According to OFR2, L12 CoPt3 has a magnetic moment of 0.71 μB/atom. Experiment gives it a saturation moment per atom of 0.61 μB.
At the HSE level, AlMn2Mo (Fm-3m) (remark: doubtful) shows a magnetic moment of 1.41 μB/atom.
At the GGA-PBEsol level, Fe2GaNi2 (R-3m) (on the lattice of Fe2Ni2Al) shows a magnetic moment of 1.13 μB/atom.
At the HSE level, CdMn2O6Sn (R3) (on the lattice of ZnMn2SnO6) shows a magnetic moment of 0.80 μB/atom.